Relaxed structures from a DFT study of Pd on Ti's site in SrTiO3 (Pm-3m)

They can include metastable forms and reference structures, such as a clean host or a free molecule. Learned potentials proposed many of the starting structures, and made any amorphous part.

A periodic cell (O36PdSr12Ti11, charge -2, atomic moments summing to 2 μB), relaxed in r2SCAN with forces of up to 0.16 eV/Å left:
60
Lattice="3.9067 7.8133 3.9067 3.9067 3.9067 -7.8133 -3.9067 7.8133 -3.9067" pbc="T T T"
O 1.721 11.58 -9.962
Ti 1.953 9.774 -9.756
Sr 3.891 3.937 -7.815
Sr 3.918 7.813 -7.799
O 1.982 9.911 -7.807
Sr 0.025 11.739 -7.817
Sr 3.901 11.735 -7.797
Sr 3.929 15.609 -7.787
O 1.954 13.448 -7.66
O 1.72 7.844 -5.99
O 5.703 11.752 -5.994
O 1.78 15.625 -5.987
O 3.767 6.131 -5.859
O 3.918 9.602 -5.862
Ti -1.951 9.785 -5.855
O 0.024 9.979 -5.9
O 3.902 17.349 -5.85
Ti 1.953 5.886 -5.84
Ti 1.943 9.775 -5.84
Ti 5.862 9.771 -5.846
O -0.001 13.477 -5.808
Ti 1.945 13.667 -5.846
Ti 5.857 13.681 -5.846
O 3.921 13.854 -5.837
O 2.129 3.922 -5.703
O -1.759 7.832 -5.721
O 2.135 11.702 -5.645
O -1.928 10.012 -4.045
O 1.925 6.04 -3.892
Sr -0.009 7.825 -3.876
Sr 3.921 7.811 -3.917
O 1.995 9.601 -3.913
O 5.873 9.978 -3.89
Sr -0.019 11.721 -3.882
Sr 3.919 11.737 -3.868
O 5.843 13.536 -3.907
O 1.964 13.821 -3.87
Sr 3.885 15.624 -3.901
O 1.964 17.446 -3.933
O 1.795 3.941 -2.16
O 1.795 11.715 -2.1
O 3.949 9.944 -1.957
O 0.027 13.917 -1.952
Ti 1.96 5.867 -1.946
O 0.011 6.041 -1.936
O 0.155 9.5 -1.944
Pd -1.946 9.774 -1.946
Ti 1.963 9.756 -1.942
Ti 5.87 9.776 -1.948
O 3.885 13.509 -1.944
Ti 1.949 13.68 -1.935
O -1.768 3.887 -1.811
O 2.211 7.795 -1.818
O -1.697 11.873 -1.751
O 1.944 5.731 0.001
Sr 3.932 7.83 0.018
O 1.994 9.916 0.008
Sr 3.901 11.719 -0.015
O 1.962 13.475 -0.008
O 3.917 9.602 1.944

A periodic cell (O36PdSr12Ti11), relaxed in r2SCAN with forces of up to 0.16 eV/Å left:
60
Lattice="3.9067 7.8133 3.9067 3.9067 3.9067 -7.8133 -3.9067 7.8133 -3.9067" pbc="T T T"
O 1.781 11.707 -9.759
Sr 3.913 3.927 -7.799
Sr -0.004 7.813 -7.811
O 1.971 9.752 -7.814
Sr 0.005 11.737 -7.824
O 1.941 13.696 -7.793
O 2.097 3.9 -5.856
Ti 1.944 5.869 -5.861
O 3.892 6.014 -5.861
O -1.785 7.809 -5.879
O 1.8 7.815 -5.85
O 3.911 9.619 -5.857
Ti -1.949 9.774 -5.872
Ti 1.954 9.774 -5.86
O 0.01 9.929 -5.883
O 2.118 11.724 -5.862
O 5.703 11.714 -5.853
Ti 1.953 13.673 -5.853
O 3.916 13.841 -5.863
O 3.907 17.416 -5.854
O 0.002 13.513 -5.84
O 1.79 15.637 -5.841
O 1.947 1.967 -3.891
O -1.954 5.864 -3.911
O 1.956 5.856 -3.9
Sr -0.001 7.819 -3.905
Sr 3.913 7.809 -3.916
O -1.926 9.748 -3.927
O 1.96 9.774 -3.911
O 5.867 9.769 -3.899
Sr 0 11.71 -3.905
Sr 3.905 11.723 -3.901
O 1.965 13.666 -3.919
O 5.852 13.679 -3.91
O -1.78 3.92 -1.96
Ti 1.958 5.861 -1.958
O 0.007 6.018 -1.955
O 2.124 7.817 -1.962
O 0.023 9.604 -1.952
Pd -1.948 9.767 -1.954
Ti 1.97 9.762 -1.958
Ti 5.873 9.769 -1.967
O 3.897 9.922 -1.96
O -1.772 11.738 -1.962
O 1.817 11.729 -1.957
O 0.006 13.838 -1.956
O 1.796 3.909 -1.946
Ti -1.942 5.851 -1.947
O 3.924 13.525 -1.946
Ti 1.942 13.678 -1.944
Sr 0.014 3.9 0.006
O 1.948 5.882 0.002
Sr -0.007 7.819 -0.007
Sr 3.917 7.818 0
O 1.968 9.765 0.003
Sr 0.006 11.708 -0.012
Sr 3.912 11.72 -0.009
Ti 1.948 5.869 1.944
O 3.907 9.607 1.96
Ti 1.958 9.765 1.951

A periodic cell (O36PdSr12Ti11, charge -4), relaxed in r2SCAN with forces of up to 0.14 eV/Å left:
60
Lattice="3.9067 7.8133 3.9067 3.9067 3.9067 -7.8133 -3.9067 7.8133 -3.9067" pbc="T T T"
Ti 1.948 9.746 -9.766
O 1.94 7.769 -9.551
O -0.025 9.695 -9.578
O 2.021 15.792 -9.424
Sr -0.033 11.685 -7.854
O 2.104 10.017 -7.814
Sr 3.874 15.604 -7.791
O 1.592 13.454 -7.624
O 1.854 7.873 -6.081
O -0.007 9.811 -6.108
O 3.889 13.674 -6.051
O 3.733 6.05 -6.045
O 1.919 15.624 -6.024
Ti 1.945 5.834 -5.899
Ti -1.938 9.742 -5.853
Ti 1.929 9.743 -5.873
Ti 1.956 13.623 -5.857
O 1.957 3.924 -5.66
O -0.044 5.916 -5.661
O -1.951 7.832 -5.655
O 3.876 9.769 -5.703
O 1.952 11.707 -5.578
O -0.056 13.651 -5.588
O -1.782 10.154 -4.09
Sr 3.957 7.731 -3.968
O 2.059 6.087 -3.892
Sr -0.033 7.767 -3.9
O 1.75 9.563 -3.923
O 5.995 10.03 -3.87
Sr 3.915 11.674 -3.925
O 5.612 13.49 -3.9
O 2.081 13.884 -3.87
Sr 3.887 15.6 -3.914
Sr 0.015 11.737 -3.845
O -2.054 7.603 -2.384
O 1.918 3.949 -2.237
O 2.005 11.727 -2.197
O -0.014 5.85 -2.093
O 3.929 9.783 -2.132
O -0.003 13.745 -2.112
Ti 1.971 5.822 -1.971
Pd -1.898 9.662 -1.97
Ti 1.961 9.722 -1.982
Ti 5.843 9.735 -1.975
Ti 1.961 13.63 -1.94
O 1.963 7.803 -1.764
O -0.016 1.945 -1.747
O 0.191 9.848 -1.589
Sr 0.013 3.865 -0.008
O 1.747 5.69 0.007
Sr 0.02 7.84 -0.021
Sr 3.909 7.795 -0.001
O 5.653 9.617 -0.033
O 2.207 9.924 0.038
Sr 3.922 11.722 -0.033
O 1.793 13.361 -0.031
O 1.927 7.841 1.801
Ti 1.938 5.831 1.928
Ti 1.973 9.761 1.911
Sr 3.895 7.83 3.874

A periodic cell (O36PdSr12Ti11, charge -3, atomic moments summing to 1.1 μB), relaxed in r2SCAN with forces of up to 0.19 eV/Å left:
60
Lattice="3.9067 7.8133 3.9067 3.9067 3.9067 -7.8133 -3.9067 7.8133 -3.9067" pbc="T T T"
O 1.943 7.783 -9.568
O -0.023 9.724 -9.608
O 1.994 15.777 -9.468
Sr -0.03 11.681 -7.866
O 2.1 9.985 -7.815
Sr 3.886 15.594 -7.814
O 1.584 13.475 -7.612
O 3.754 5.901 -6.074
O 1.892 7.85 -6.06
O 0.001 9.787 -6.096
O 3.88 13.679 -6.048
O 1.931 15.634 -6.018
Ti 1.952 5.846 -5.889
Ti -1.935 9.747 -5.856
Ti 1.942 9.748 -5.873
Ti 1.956 13.627 -5.857
O 1.923 3.927 -5.67
O -0.041 5.888 -5.67
O 3.871 9.768 -5.7
O -1.94 7.831 -5.645
O 1.959 11.707 -5.591
O -0.056 13.656 -5.577
O -1.799 10.172 -4.105
O 2.075 6.087 -3.899
Sr -0.01 7.773 -3.894
Sr 3.953 7.762 -3.94
O 1.765 9.575 -3.91
O 5.979 10.02 -3.874
Sr 0.024 11.738 -3.863
Sr 3.918 11.68 -3.91
O 5.614 13.512 -3.905
O 2.072 13.883 -3.859
Sr 3.906 15.606 -3.926
O -1.998 7.65 -2.293
O 1.932 3.954 -2.249
O 1.977 11.727 -2.16
O -0.011 5.844 -2.086
O 3.913 9.765 -2.124
O -0.008 13.739 -2.088
Ti 1.977 5.821 -1.968
Ti -1.949 5.852 -1.966
Pd -1.934 9.739 -1.968
Ti 1.947 9.727 -1.975
Ti 5.847 9.733 -1.962
Ti 1.961 13.648 -1.95
O -0.024 1.928 -1.781
O 1.979 7.81 -1.773
O 0.146 9.767 -1.662
Sr 0.006 3.857 -0.007
O 1.751 5.692 0.02
Sr 0.021 7.82 -0.028
Sr 3.903 7.802 -0.001
O 5.668 9.62 -0.034
O 2.16 9.938 0.029
Sr 3.917 11.719 -0.026
O 1.79 13.404 -0.012
O 1.91 7.844 1.788
Ti 1.943 5.845 1.942
Ti 1.965 9.764 1.923
Sr 3.905 7.816 3.892

A periodic cell (O36PdSr12Ti11, charge -1, atomic moments summing to 1 μB), relaxed in r2SCAN with forces of up to 0.16 eV/Å left:
60
Lattice="3.9067 7.8133 3.9067 3.9067 3.9067 -7.8133 -3.9067 7.8133 -3.9067" pbc="T T T"
Ti 1.959 9.75 -9.759
O 1.668 11.562 -9.748
Sr 3.911 3.921 -7.796
O 1.938 5.876 -7.808
O 1.977 9.69 -7.802
Sr 0.01 11.73 -7.815
Sr 3.897 11.728 -7.815
O 1.933 13.702 -7.774
Ti 1.954 5.866 -5.859
O 3.848 6.1 -5.865
O -1.723 7.815 -5.878
O 3.913 9.59 -5.86
Ti -1.949 9.767 -5.859
Ti 1.951 9.763 -5.86
O 0.014 9.972 -5.882
O 2.144 11.718 -5.88
Ti 1.954 13.677 -5.862
O 3.905 13.875 -5.873
O 3.885 17.307 -5.851
O 2.153 3.905 -5.845
O 1.741 7.818 -5.815
O 5.659 11.76 -5.845
O -0.005 13.473 -5.838
O 1.733 15.629 -5.842
O 1.952 1.971 -3.894
Sr 0.009 3.903 -3.91
O 1.946 5.839 -3.896
Sr -0.007 7.812 -3.894
Sr 3.921 7.819 -3.92
O -1.925 9.742 -3.946
O 1.971 9.792 -3.917
O 5.868 9.806 -3.891
Sr -0.003 11.714 -3.907
Sr 3.906 11.727 -3.905
O 1.965 13.66 -3.919
Sr 3.91 15.611 -3.899
O -1.744 3.872 -1.969
Ti 1.962 5.869 -1.956
O 0.003 6.041 -1.954
O 2.174 7.813 -1.997
Pd -1.949 9.769 -1.954
Ti 1.96 9.765 -1.957
Ti 5.878 9.762 -1.964
O 3.912 9.965 -1.958
O 1.762 11.726 -1.967
O -1.658 11.883 -1.973
O 0.031 13.951 -1.963
O 1.772 3.914 -1.933
O 0.067 9.532 -1.949
O 3.91 13.479 -1.947
Ti 1.942 13.683 -1.946
Sr 0.017 3.901 -0.002
O 1.938 5.942 -0.011
Sr 3.911 7.833 -0.011
O 1.977 9.756 -0.005
Sr 0.001 11.711 -0.019
O 1.954 13.638 -0.015
Ti 1.954 5.88 1.943
O 3.917 9.569 1.965
Ti 1.956 9.769 1.952

A periodic cell (O36PdSr12Ti11), relaxed in HSE06 with forces of up to 0.10 eV/Å left:
60
Lattice="3.9067 7.8133 3.9067 3.9067 3.9067 -7.8133 -3.9067 7.8133 -3.9067" pbc="T T T"
O 1.801 11.701 -9.754
O 1.948 5.87 -7.816
O 1.972 9.749 -7.814
Sr 0.014 11.738 -7.825
O 1.945 13.691 -7.791
O 2.081 3.905 -5.862
Ti 1.935 5.871 -5.862
O 3.892 6.016 -5.868
O -1.815 7.809 -5.88
O 1.821 7.813 -5.851
O 3.915 9.64 -5.855
Ti -1.951 9.773 -5.881
Ti 1.952 9.769 -5.859
O 0.009 9.902 -5.875
O 2.091 11.718 -5.868
O 5.728 11.717 -5.852
O 3.916 13.808 -5.863
O 3.908 17.442 -5.854
O 0.002 13.541 -5.843
Ti 1.954 13.671 -5.843
O 1.824 15.633 -5.84
O 1.949 1.968 -3.895
Sr 0.007 3.907 -3.911
O -1.951 5.863 -3.913
O 1.958 5.855 -3.901
Sr -3.893 7.835 -3.896
Sr -0.011 7.83 -3.896
Sr 3.921 7.805 -3.918
O -1.939 9.751 -3.927
O 1.959 9.776 -3.911
O 5.87 9.766 -3.9
Sr -0.007 11.704 -3.896
Sr 3.907 11.724 -3.905
O 1.966 13.662 -3.917
Sr 3.903 15.627 -3.905
O -1.816 3.917 -1.959
Ti 1.959 5.863 -1.96
O 0.003 5.991 -1.958
O 2.094 7.817 -1.961
Pd -1.951 9.769 -1.953
Ti 1.979 9.763 -1.956
Ti 5.882 9.769 -1.972
O 3.901 9.895 -1.957
O -1.793 11.744 -1.964
O 1.835 11.728 -1.951
O 3.924 13.55 -1.95
O 0.01 13.818 -1.959
O 1.827 3.911 -1.945
Ti -1.94 5.842 -1.946
O 0.024 9.621 -1.945
Ti 1.939 13.676 -1.94
Sr 0.017 3.898 0.009
O 1.947 5.883 0.002
Sr -0.012 7.827 -0.011
Sr 3.916 7.818 -0.006
O 1.968 9.762 0.006
Sr -0.005 11.7 -0.015
Ti 1.945 5.877 1.94
O 3.906 9.639 1.957
Ti 1.954 9.766 1.952

A periodic cell (O36PdSr12Ti11, charge -1, net moment 1 μB), relaxed in HSE06 with forces of up to 0.22 eV/Å left:
60
Lattice="3.9067 7.8133 3.9067 3.9067 3.9067 -7.8133 -3.9067 7.8133 -3.9067" pbc="T T T"
Sr 0.008 11.733 -11.706
Ti 1.957 9.754 -9.759
O 1.711 11.541 -9.746
O 1.942 5.877 -7.806
O 1.97 9.687 -7.798
Sr 0.01 11.726 -7.81
Sr 3.9 11.721 -7.816
O 1.936 13.702 -7.779
Ti 1.961 5.866 -5.86
O 3.857 6.068 -5.863
O -1.741 7.815 -5.876
O 3.909 9.618 -5.855
Ti -1.951 9.767 -5.856
Ti 1.948 9.765 -5.86
O 0.014 9.948 -5.877
O 2.119 11.72 -5.888
Ti 1.956 13.678 -5.866
O 3.902 13.854 -5.872
O 3.879 17.33 -5.85
O 2.139 3.904 -5.844
O 1.772 7.817 -5.813
O 5.684 11.763 -5.846
O -0.005 13.496 -5.843
O 1.75 15.629 -5.844
O 1.95 1.971 -3.891
Sr 0.008 3.905 -3.908
O 1.953 5.839 -3.896
Sr -0.001 7.81 -3.898
Sr 3.915 7.822 -3.916
O -1.928 9.742 -3.942
O 1.963 9.793 -3.917
O 5.866 9.805 -3.886
Sr -0.003 11.718 -3.912
Sr 3.908 11.726 -3.906
O 1.966 13.659 -3.922
Sr 3.91 15.611 -3.898
O -1.768 3.868 -1.968
Ti 1.964 5.866 -1.956
O 0.007 6.013 -1.96
O 2.144 7.814 -2
Pd -1.949 9.769 -1.954
Ti 1.954 9.764 -1.958
Ti 5.876 9.762 -1.964
O 3.904 9.944 -1.955
O 1.776 11.727 -1.969
O -1.702 11.904 -1.975
O 3.918 13.501 -1.95
O 0.037 13.928 -1.963
O 1.798 3.912 -1.925
O 0.058 9.564 -1.949
Ti 1.944 13.682 -1.946
Sr 0.013 3.908 -0.001
O 1.945 5.944 -0.014
Sr 3.911 7.832 -0.011
O 1.973 9.754 -0.007
Sr -0.003 11.714 -0.015
O 1.955 13.64 -0.02
Ti 1.955 5.877 1.943
O 3.92 9.589 1.963
Ti 1.956 9.769 1.952

A periodic cell (O36PdSr12Ti11, charge -2, net moment 2 μB), relaxed in HSE06 with forces of up to 0.19 eV/Å left:
60
Lattice="3.9067 7.8133 3.9067 3.9067 3.9067 -7.8133 -3.9067 7.8133 -3.9067" pbc="T T T"
O 1.742 11.576 -9.944
Ti 1.948 9.785 -9.759
Sr 3.89 3.935 -7.819
Sr 3.913 7.821 -7.804
O 1.98 9.89 -7.804
Sr 0.019 11.732 -7.81
Sr 3.902 11.724 -7.797
Sr 3.929 15.614 -7.789
O 1.951 13.474 -7.658
O 1.737 7.842 -5.976
O 5.715 11.756 -5.987
O 1.788 15.629 -5.978
O 3.765 6.105 -5.857
O 3.916 9.623 -5.862
O 0.025 9.962 -5.897
Ti 1.945 13.671 -5.859
O 3.902 17.363 -5.854
Ti 1.967 5.884 -5.84
Ti -1.952 9.782 -5.843
Ti 1.945 9.776 -5.84
Ti 5.866 9.762 -5.841
O -0.004 13.493 -5.809
Ti 5.858 13.681 -5.844
O 3.922 13.839 -5.84
O 2.116 3.918 -5.709
O -1.767 7.827 -5.729
O 2.116 11.704 -5.661
O -1.927 9.983 -4.047
O 1.928 6.025 -3.889
Sr 0 7.82 -3.882
Sr 3.915 7.819 -3.911
O 1.995 9.614 -3.915
O 5.875 9.967 -3.889
Sr -0.008 11.726 -3.889
Sr 3.918 11.735 -3.875
O 5.841 13.548 -3.907
O 1.964 13.807 -3.872
Sr 3.887 15.625 -3.902
O 1.966 17.459 -3.931
O 1.814 3.938 -2.142
O 1.81 11.72 -2.092
O 3.947 9.93 -1.956
Ti 1.959 5.867 -1.945
O 0.014 6.02 -1.938
O 0.157 9.531 -1.944
Pd -1.946 9.774 -1.946
Ti 1.95 9.758 -1.943
Ti 5.864 9.775 -1.942
O 3.887 13.524 -1.94
Ti 1.955 13.68 -1.943
O 0.026 13.902 -1.947
O -1.783 3.884 -1.821
O 2.192 7.797 -1.828
O -1.721 11.878 -1.768
O 1.946 5.749 -0.001
Sr 3.933 7.827 0.019
O 1.992 9.904 0.007
Sr 3.903 11.721 -0.008
O 1.959 13.488 -0.009
O 3.917 9.616 1.943

A periodic cell (O36PdSr12Ti11, charge -3, net moment 1 μB), relaxed in HSE06 with forces of up to 0.12 eV/Å left:
60
Lattice="3.9067 7.8133 3.9067 3.9067 3.9067 -7.8133 -3.9067 7.8133 -3.9067" pbc="T T T"
O 1.938 7.769 -9.57
O -0.026 9.716 -9.624
Sr -0.028 11.675 -7.879
O 2.102 9.961 -7.809
Sr 3.881 15.588 -7.815
O 1.548 13.474 -7.527
O 3.737 5.882 -6.07
O 0.012 9.777 -6.108
O 1.901 7.85 -6.038
O 3.874 13.679 -6.035
O 1.925 15.64 -6.002
Ti 1.966 5.839 -5.889
Ti -1.928 9.75 -5.872
Ti 1.946 9.747 -5.879
Ti 1.949 13.62 -5.839
O 1.908 3.928 -5.675
O -0.046 5.896 -5.665
O 3.869 9.783 -5.706
O -1.942 7.834 -5.643
O 5.888 7.99 -5.585
O 1.948 11.698 -5.574
O -1.799 10.21 -4.195
O 2.076 6.099 -3.898
Sr -0.006 7.788 -3.884
Sr 3.949 7.767 -3.936
O 1.782 9.575 -3.912
O 5.98 10.016 -3.881
Sr 3.917 11.681 -3.907
O 5.621 13.52 -3.907
Sr 3.914 15.608 -3.922
Sr 0.021 11.738 -3.849
O 2.078 13.877 -3.829
O 1.939 3.972 -2.288
O -1.99 7.616 -2.259
O -0.007 5.828 -2.087
O 3.919 9.763 -2.126
O 1.983 11.732 -2.149
O -0.007 13.743 -2.08
Ti 1.983 5.815 -1.975
Ti -1.944 5.852 -1.972
Pd -1.923 9.722 -1.966
Ti 1.941 9.721 -1.979
Ti 5.844 9.729 -1.968
Ti 1.969 13.647 -1.943
O -0.031 1.929 -1.804
O 1.978 7.811 -1.778
O 0.172 9.774 -1.7
O 3.835 5.85 -1.632
O 5.679 9.626 -0.058
Sr 0.004 0.004 -0.007
Sr 0.013 3.858 -0.003
O 1.742 5.706 0.015
Sr 0.011 7.82 -0.032
Sr 3.898 7.807 0.005
O 2.151 9.931 0.026
Sr 3.911 11.718 -0.026
O 1.795 13.396 -0.013
O 1.908 7.855 1.789
Ti 1.946 5.842 1.941
Ti 1.968 9.763 1.921

A periodic cell (O36PdSr12Ti11, charge -4), relaxed in HSE06 with forces of up to 0.19 eV/Å left:
60
Lattice="3.9067 7.8133 3.9067 3.9067 3.9067 -7.8133 -3.9067 7.8133 -3.9067" pbc="T T T"
O 1.433 11.471 -9.919
O 1.903 7.778 -9.583
Sr 0.015 11.717 -7.904
O 2.099 9.93 -7.793
Sr 3.984 7.724 -7.734
Sr 4.018 11.593 -7.683
Sr 3.798 15.648 -7.715
O 1.615 13.562 -7.607
O -0.019 9.783 -6.09
O 3.729 5.915 -6.029
O 1.926 7.871 -6.01
O 3.858 13.662 -5.993
O 1.835 15.619 -5.976
Ti 1.999 5.821 -5.901
Ti 1.956 9.758 -5.894
Ti 1.919 13.626 -5.887
Ti 5.898 9.704 -5.819
Ti -1.938 9.758 -5.833
O 1.895 3.916 -5.693
O -0.029 5.995 -5.721
O -1.996 7.858 -5.692
O 5.737 7.99 -5.655
O 3.855 9.865 -5.704
O 3.791 17.373 -5.665
O 1.886 11.717 -5.626
O -1.875 10.099 -4.116
Sr 0.084 7.734 -4.03
Sr 3.953 7.734 -3.974
O 2.05 6.068 -3.891
O 1.765 9.6 -3.918
O 6.003 9.976 -3.887
Sr -0.026 11.698 -3.876
Sr 3.948 11.681 -3.93
O 5.652 13.535 -3.905
O 2.036 13.891 -3.856
Sr 3.913 15.583 -3.902
O 1.913 3.973 -2.222
O 3.889 9.739 -2.151
O 2.248 11.809 -2.165
O -0.052 5.866 -2.107
O -0.004 13.65 -2.09
Ti 1.956 5.829 -1.965
Ti -1.954 5.857 -1.985
Ti 1.911 9.736 -1.998
Ti 1.999 13.614 -1.991
Pd -1.166 9.107 -1.927
Ti 5.822 9.713 -1.91
O -0.048 1.995 -1.821
O 1.912 7.83 -1.772
O 0.282 10.456 -1.818
O 3.812 5.854 -1.699
O 1.749 5.734 0.003
Sr 3.901 7.786 -0.002
O 5.607 9.653 -0.042
O 2.105 9.905 0.02
Sr 3.893 11.713 -0.037
O 1.799 13.452 -0.007
O 1.971 7.87 1.828
Ti 1.969 9.788 1.913
Sr 3.896 7.873 3.85

A periodic cell (O36PdSr12Ti11), relaxed in DD-RSH-CAM with forces of up to 0.14 eV/Å left:
60
Lattice="3.9067 7.8133 3.9067 3.9067 3.9067 -7.8133 -3.9067 7.8133 -3.9067" pbc="T T T"
O 1.873 11.709 -9.759
O 1.951 5.869 -7.818
Sr -0.002 7.815 -7.812
O 1.964 9.755 -7.815
Sr 0.02 11.746 -7.833
O 1.944 13.695 -7.796
O 2.014 3.9 -5.861
Ti 1.923 5.864 -5.86
O 3.896 5.939 -5.857
O -1.88 7.812 -5.879
O 1.887 7.814 -5.851
O 3.917 9.705 -5.852
Ti -1.949 9.772 -5.893
O 0.009 9.836 -5.875
Ti 1.948 9.768 -5.858
O 2.017 11.72 -5.87
O 3.917 13.733 -5.861
O 3.903 17.511 -5.855
O 5.806 11.712 -5.847
O 0.001 13.613 -5.843
Ti 1.954 13.673 -5.831
O 1.892 15.632 -5.84
O 1.952 1.967 -3.889
Sr 0.006 3.908 -3.91
O -1.948 5.868 -3.914
O 1.952 5.854 -3.899
Sr -3.882 7.844 -3.885
Sr -0.012 7.838 -3.893
Sr 3.922 7.792 -3.926
O -1.934 9.753 -3.923
O 1.962 9.776 -3.91
O 5.865 9.765 -3.896
Sr -0.014 11.7 -3.891
Sr 3.905 11.723 -3.908
O 1.966 13.665 -3.923
O -1.89 3.921 -1.963
O 0.001 5.924 -1.959
Ti 1.963 5.863 -1.96
O 2.025 7.815 -1.961
O 0.021 9.691 -1.957
Pd -1.948 9.77 -1.954
Ti 1.988 9.766 -1.958
O 3.895 9.831 -1.953
Ti 5.889 9.768 -1.977
O -1.86 11.738 -1.961
O 1.902 11.728 -1.952
O 3.928 13.61 -1.954
O 0.014 13.749 -1.958
O 1.899 3.911 -1.944
Ti -1.938 5.836 -1.944
Ti 1.93 13.676 -1.933
Sr 0.025 3.883 0.022
O 1.951 5.877 0.005
Sr -0.02 7.84 -0.022
Sr 3.915 7.818 -0.004
O 1.965 9.762 0.005
Sr -0.015 11.693 -0.024
Ti 1.941 5.885 1.939
Ti 1.955 9.767 1.949
O 3.908 9.713 1.955

A periodic cell (O36PdSr12Ti11, charge -2, net moment 2 μB), relaxed in DD-RSH-CAM:
60
Lattice="3.9067 7.8133 3.9067 3.9067 3.9067 -7.8133 -3.9067 7.8133 -3.9067" pbc="T T T"
O 1.759 11.559 -9.928
Ti 1.948 9.774 -9.761
Sr 3.897 3.933 -7.812
Sr 3.918 7.819 -7.798
O 1.981 9.872 -7.804
Sr 0.022 11.735 -7.809
Sr 3.899 11.728 -7.802
Sr 3.925 15.614 -7.794
O 1.951 13.492 -7.644
O 1.752 7.842 -5.962
O 5.727 11.763 -5.976
O 1.804 15.629 -5.961
O 3.751 6.085 -5.856
O 3.915 9.644 -5.862
O 0.028 9.943 -5.9
Ti 1.946 13.668 -5.852
O 3.902 17.376 -5.854
Ti 1.96 5.884 -5.84
Ti -1.948 9.785 -5.849
Ti 1.947 9.775 -5.842
Ti 5.868 9.773 -5.841
O -0.004 13.512 -5.807
Ti 5.859 13.681 -5.846
O 3.923 13.824 -5.836
O 2.098 3.917 -5.722
O -1.785 7.827 -5.747
O 2.1 11.703 -5.673
O -1.93 9.964 -4.061
O 1.925 6.01 -3.888
Sr -0.003 7.824 -3.88
Sr 3.915 7.815 -3.914
O 1.998 9.63 -3.917
O 5.875 9.956 -3.888
Sr -0.015 11.722 -3.89
Sr 3.916 11.733 -3.879
O 5.841 13.56 -3.907
O 1.962 13.796 -3.868
Sr 3.893 15.627 -3.899
O 1.965 17.47 -3.934
O 1.828 3.939 -2.131
O 1.826 11.721 -2.081
O 3.951 9.916 -1.957
Ti 1.959 5.867 -1.944
O 0.015 5.999 -1.938
O 0.171 9.553 -1.945
Pd -1.946 9.774 -1.946
Ti 1.958 9.757 -1.944
Ti 5.864 9.775 -1.942
O 3.883 13.538 -1.94
Ti 1.957 13.679 -1.943
O 0.027 13.889 -1.947
O -1.795 3.878 -1.829
O 2.176 7.797 -1.843
O -1.738 11.895 -1.782
O 1.945 5.768 -0.001
Sr 3.925 7.825 0.015
O 1.994 9.892 0.007
Sr 3.903 11.723 -0.006
O 1.958 13.499 -0.009
O 3.918 9.631 1.94

A periodic cell (O36PdSr12Ti11, charge -3, net moment 1 μB), relaxed in DD-RSH-CAM with forces of up to 0.12 eV/Å left:
60
Lattice="3.9067 7.8133 3.9067 3.9067 3.9067 -7.8133 -3.9067 7.8133 -3.9067" pbc="T T T"
O 1.939 7.764 -9.581
O -0.027 9.712 -9.634
Sr -0.022 11.683 -7.883
O 2.095 9.944 -7.809
Sr 3.877 15.58 -7.825
O 1.571 13.471 -7.509
O 3.715 5.881 -6.06
O 0.013 9.779 -6.106
O 1.896 7.852 -6.026
O 3.872 13.68 -6.022
O 1.924 15.643 -5.994
Ti 1.952 5.845 -5.885
Ti -1.928 9.756 -5.886
Ti 1.945 9.75 -5.876
Ti 1.943 13.622 -5.826
O 1.904 3.929 -5.684
O -0.052 5.895 -5.673
O -1.942 7.837 -5.659
O 3.868 9.789 -5.717
O 5.886 8.011 -5.598
O 1.945 11.697 -5.579
O -1.797 10.186 -4.213
O 2.065 6.088 -3.894
Sr -3.894 7.824 -3.904
Sr -0.01 7.793 -3.88
Sr 3.955 7.754 -3.944
O 1.795 9.583 -3.911
O 5.974 10.015 -3.88
Sr 3.914 11.682 -3.908
O 5.626 13.528 -3.907
Sr 3.914 15.609 -3.923
Sr 0.013 11.731 -3.847
O 2.074 13.864 -3.825
O 1.94 3.975 -2.282
O -1.987 7.595 -2.243
O -0.007 5.824 -2.078
O 3.924 9.762 -2.12
O 1.985 11.735 -2.139
O -0.006 13.748 -2.073
Ti -1.945 5.841 -1.971
Ti 1.978 5.821 -1.973
Pd -1.928 9.726 -1.964
Ti 1.952 9.724 -1.978
Ti 5.846 9.733 -1.97
Ti 1.963 13.651 -1.94
O -0.032 1.929 -1.815
O 1.981 7.811 -1.79
O 0.191 9.77 -1.716
O 3.833 5.849 -1.638
O 5.689 9.632 -0.063
Sr 0.025 3.85 0.005
O 1.751 5.718 0.015
Sr 0.004 7.823 -0.038
Sr 3.899 7.807 0.003
O 2.147 9.92 0.028
Sr 3.911 11.716 -0.024
O 1.802 13.4 -0.014
O 1.908 7.858 1.796
Ti 1.943 5.856 1.944
Ti 1.965 9.763 1.925
